DFT results

1. rhombohedral ordered CdSe0.5Te0.5 [R3m, no. 160]: DFT-r2SCAN (remark: without LO-TO splitting) top optical phonon 174 cm-1
2. trigonal MoSeS [P-3m1, no. 164]: PBE+D3(BJ) (remark: without LO-TO splitting) top optical phonon 441 cm-1; vs experimental value: MoSeS (Janus 2H-type monolayer, P3m1): highest zone-centre phonon = 441 cm⁻¹ (monolayer, 298 K, Raman)
3. orthorhombic TiSiO4 [Cmmm, no. 65]: DFT-PBEsol (remark: without LO-TO splitting) top optical phonon 849 cm-1
4. tetragonal CdLiBi [P4/nmm, no. 129], keeping the MgLiBi lattice: DFT-PBEsol (remark: without LO-TO splitting) top optical phonon 310 cm-1
5. cubic NbP [Fm-3m, no. 225]: PET-MAD-S 1.6 (machine-learned potential) (remark: without LO-TO splitting) top optical phonon 279 cm-1; vs experimental value: NbP (I41md): highest zone-centre phonon = 391 cm⁻¹ (single crystal, Raman at room temperature)
6. monoclinic Ga2AlAs3 [Cm, no. 8]: MACE-MPA-0 (machine-learned potential) (remark: without LO-TO splitting) top optical phonon 333 cm-1
7. monoclinic ordered ZnSe0.75Te0.25 [Cm, no. 8]: DFT (LDA) (remark: without LO-TO splitting) top optical phonon 235 cm-1
8. tetragonal Sr2MgWO6, at p = 20 GPa: DFT-PBE (remark: without LO-TO splitting) top optical phonon 914 cm-1; vs experimental value: Sr2MgWO6 (I4/m) at ambient pressure: highest zone-centre phonon = 857 cm⁻¹ (powder, Raman)
9. ZrHfN2 [P4/mmm]: DFT-PBE (remark: without LO-TO splitting) top optical phonon 511 cm-1
10. tetragonal TaNbSe5 [I4mm, no. 107]: MACE-MPA-0 (machine-learned potential) (remark: without LO-TO splitting) top optical phonon 273 cm-1
11. trigonal ordered W0.25Mo0.75N [P-3m1, no. 164]: DFT-PBE (remark: without LO-TO splitting) top optical phonon 581 cm-1
12. beta-InSe [P6_3/mmc, no. 194], +1.6% (0001) biaxial strain, out-of-plane dimension fixed: PBE+D3(BJ) (remark: without LO-TO splitting) top optical phonon 216 cm-1; vs experimental value: unstrained InSe (P63/mmc): highest zone-centre phonon = 227 cm⁻¹ (micro-Raman at room temperature)